At the SevenNet-l3i5 (machine-learned potential) level, Al substituting for Zn in MgZnSn2O6 in R3 (1 in 4) shows a substitution energy E$_{sub}$ of -2.5 eV. According to LDA, the (001) surface of wolframite-type ScTaO4 in P2/c (7.7 Å film) (remark: doubtful: it includes the strain energy of another functional's geometry) has a specific surface energy of 1.7 J/m^2. At the rev-vdW-DF2 level, the neutral point defect V$_{Ta}$ in TaWSe$_4$ in P-6m2 (24-atom simulation cell) shows a mean radial displacement of the defect's first coordination shell (positive outward) of 0.021 angstrom and a maximum host-atom displacement Δr$_{max}$ of 0.093 angstrom. At the MACE-MPA-0 (machine-learned potential) level, the neutral point defect V$_{Pt}$ (site 1 of 2) in CoPt$_2$Ni in P2/m (32-atom supercell, referenced to the pure elements) shows a defect formation energy of 1.8 eV. According to PBE, Co$_3$Pd in Imm2 has a DOS near E$_F$ (about ±0.2 eV) of 0.908 states/eV per atom, a ⟨v$_F$⟩ of 3.348 10⁵ m/s, a spin polarisation near the Fermi level of -69.83 % and a largest atomic spin magnetic moment of 1.759 Bohr magnetons. According to MACE-MPA-0 (machine-learned potential), AlGaSb2 in P3m1 has an atomic volume of 30 A^3/atom. At the r2SCAN+D3(BJ) level, a sheet of 1T-HfSe2 in P-3m1 (4 layers) shows an electron affinity χ of 5.0 eV. According to PBE, a neutral Ge-on-Si antisite (next to 4 Ge, 3 Nb, 1 Si and 2 W) in NbWGeSi3 in Pm (24-atom cell) has a DOS near E$_F$ (about ±0.4 eV) of 0.268 states/eV per atom. Measurements on bulk SrCl2 (Fm-3m) find a band gap of 7.5 eV (Cl K and L2). At the r2SCAN level, the (100) surface of SrCl$_2$ (strontium dichloride) in Pnnm (film 6.6 angstroms in thickness) shows a theoretical E$_g$^dir of 5.855 eV. At the r2SCAN level, the (100) surface of SrCu2Sb2 in P4/nmm (9.0 Å film) shows a DOS near E$_F$ (about ±0.2 eV) of 0.392 states/eV per atom. According to PBEsol, Pb$_2$STe(010) in C2/m (film 4.4 angstroms in thickness) has a ⟨d$_{NN}$⟩ of 2.774 angstrom, a separation of the film's two opposite outermost atomic planes of 2.325 angstrom and a shortest interatomic contact of 2.692 angstrom. Experiment gives MoO3 (Pnma) an ionisation energy of 9.5 eV. At the HSE06@PBE level, a 2D form of epsilon-molybdic anhydride (2-layer stack) shows a valence band maximum below the vacuum level of 9.6 eV. At the PBE level, NiIr(110) in P4/mmm (film 3.8 angstroms in thickness) shows a specific surface energy of 2.5 J/m^2. At the PBEsol level, Fe$_2$SeTe in Pmmn (remark: doubtful) shows a net magnetic moment μ of 0.8 μB/atom. At the MACE-MPA-0+D3(BJ) (machine-learned potential) level, a 2D form of delta-gallium monoselenide (3-layer stack) shows an energy of cleavage of 0.3 J/m^2. According to PBE, Al$_2$PAs(11-20) in R3m (film 3.9 angstroms in thickness) has a theoretical E$_g$^dir of 2.228 eV.